* tetragonal molybdenum rhenium oxide (MoRe2O9) [P4/mmm]: DFT (PBEsol) E_f -1.8 eV/atom
* monoclinic chromium molybdenum oxide (CrMoO6) [P2_1/m]: DFT (PBE) hole conductivity effective mass (directional harmonic mean) 2.001 m_0
* La5YO9 [R3]: DFT (PBEsol) (remark: doubtful: it includes the strain energy of another functional's geometry) E_f -3.5 eV/atom
* orthorhombic barium oxide (BaO2) [Pnma]: SevenNet-0+D3(BJ) (machine-learned potential) atomic volume 17 Å³ per atom [observed: BaO2 (I4/mmm): volume = 16.52 Å³/atom (diffraction)]
* trigonal AsAlN2 [P3m1]: PET-OMat-S (machine-learned potential) softest optical mode frequency at q = 0 (negative if unstable) 101.8 cm-1
* orthorhombic Cs2Pb2Cl5Br [Cmmm]: DFT (PBEsol) atomic volume 36 Å³ per atom
* hexagonal GaBS2 [P-6m2], ε_biax = +1.2% in the (0001) plane: rev-vdW-DF2 E_strain 3.049 meV/atom, average in-plane stress (tensile positive) 2.409 GPa
* trigonal ordered Ge0.25Si0.75 [P3m1], ε_biax = +1.2% in the (0001) plane: PBE0@PBE calculated minimum direct band gap 1.573 eV
* monoclinic lead zirconium tin sulfide (Pb2ZrSnS6) [Cm]: HSE06@PBE calculated E_g 1.9 eV
* orthorhombic GaAlNP [Pmm2]: PET-MAD-S 1.6 (machine-learned potential) B_0 124 GPa
* rhombohedral Zn5SSe2Te2 [R3m]: PET-MAD-S 1.6 (machine-learned potential) G_Hill 27.92 GPa, polycrystalline Young's modulus (Hill) 71.92 GPa, elastic modulus C11 98.36 GPa, elastic modulus C12 36.81 GPa, elastic modulus C13 32.57 GPa, elastic modulus C33 108.5 GPa
* rhombohedral InSbS3 [R3m]: PBE+D3(BJ) softest optical mode frequency at q = 0 (negative if unstable) 51.36 cm-1
* ScSb3Se2Te4, two-dimensional (2D) nanosheet, uniaxial ΔL/L_0 = +2.4% along the in-plane direction orthogonal to a shortest lattice vector: DFT (PBE) (remark: doubtful) EA 4.1 eV
* monoclinic Ga2Al2GeO8 [C2/m], under uniaxial strain of +0.5% in the [010] direction: DFT (PBEsol) atomic volume 10 Å³ per atom
* tetragonal yttrium indium nitride (Y2InN3) [I4/mmm]: DFT (PBEsol) hole conductivity effective mass (directional harmonic mean) 0.367 m_0, G_Hill 110.4 GPa, polycrystalline Young's modulus (Hill) 271.7 GPa, elastic modulus C11 318.6 GPa, elastic modulus C12 76.05 GPa
* tetragonal Cs2SnGeBr6 [P4/mmm], shear strain of +2.25% between the [100] and [001] directions: DFT (PBEsol) E_strain 0.356 meV/atom, shear stress τ 0.143 GPa
* monoclinic LaLuSi2O7 [C2]: DFT (PBE) calculated E_g 4.8 eV
* rutile SnO2 [P4_2/mnm], ε_biax = +0.8% in the (001) plane: DFT (PBE) atomic volume 13 Å³ per atom [observed: unstrained SnO2 (P42/mnm): volume = 11.92 Å³/atom (diffraction)]
* monoclinic strontium aluminum vanadium oxide (Sr4AlVO8) [C2/m]: vdW-DF-cx (remark: doubtful) hole conductivity effective mass (directional harmonic mean) 2.940 m_0
* hexagonal Pt6Au5Zn intermetallic [P-6m2], ε_biax = -1.6% in the (10-10) plane: PW91 calculated E_g 0.0 eV
* tetragonal rubidium potassium silver oxide (Rb3K3Ag2O2) [P-4m2]: SevenNet-0 (machine-learned potential) G_Hill 10.64 GPa, polycrystalline Young's modulus (Hill) 26.98 GPa, elastic modulus C11 35.98 GPa, elastic modulus C12 10.90 GPa, elastic modulus C13 11.10 GPa, elastic modulus C33 36.18 GPa
* triclinic cobalt bismuth vanadium oxide (CoBiVO5) [P-1]: PBE+U magnetic moment 0.4 μ_B/atom
* monoclinic Ni2Pt2GeSi3 [Pm]: MACE-MPA-0 (machine-learned potential) atomic volume 14 Å³ per atom
* In [Pm-3m]: AM05 mean density of states in a window of roughly ±0.2 eV centred on E_F 0.532 states/eV per atom, average v_F 13.69 10⁵ m/s
* monoclinic InGaPAs [Cm]: r2SCAN+D3(BJ) atomic volume 24 Å³ per atom
* stannite-type Cu2HgSiTe4, under uniaxial strain of +0.75% in the [110] direction: MACE-MPA-0 (machine-learned potential) E_strain 0.252 meV/atom, uniaxial stress σ (positive in tension) 0.376 GPa
* orthorhombic chromium tungsten molybdenum nitride (Cr2WMoN4) [Pmm2]: SevenNet-0 (machine-learned potential) atomic volume 9 Å³ per atom
* La2Pd3IrGa4 [P4mm]: PET-MAD-S 1.6 (machine-learned potential) B_0 103 GPa
* rhombohedral B2CS [R3m], under an applied pressure of 1.5 GPa: PET-OMat-S (machine-learned potential) atomic volume 9 Å³ per atom
* inverse Heusler Mn2CoAl, ε_biax = +0.8% in the (001) plane: DFT (PBEsol) (remark: doubtful; without LO-TO splitting) highest-frequency Γ mode without LO–TO splitting 377 cm-1
* tetragonal ordered InP0.5As0.5 [P-4m2], +2% biaxial strain parallel to (110), zero out-of-plane strain: DFT (PBE) nearest-neighbor distance averaged over all atoms 2.651 Å, shortest bond length from P to its first coordination sphere 2.636 Å, maximum first-shell P–neighbour separation r_max 2.636 Å
* LaFeSe3 [R3m]: DFT (PBE) (remark: doubtful) maximum atom-resolved spin moment 2.839 μ_B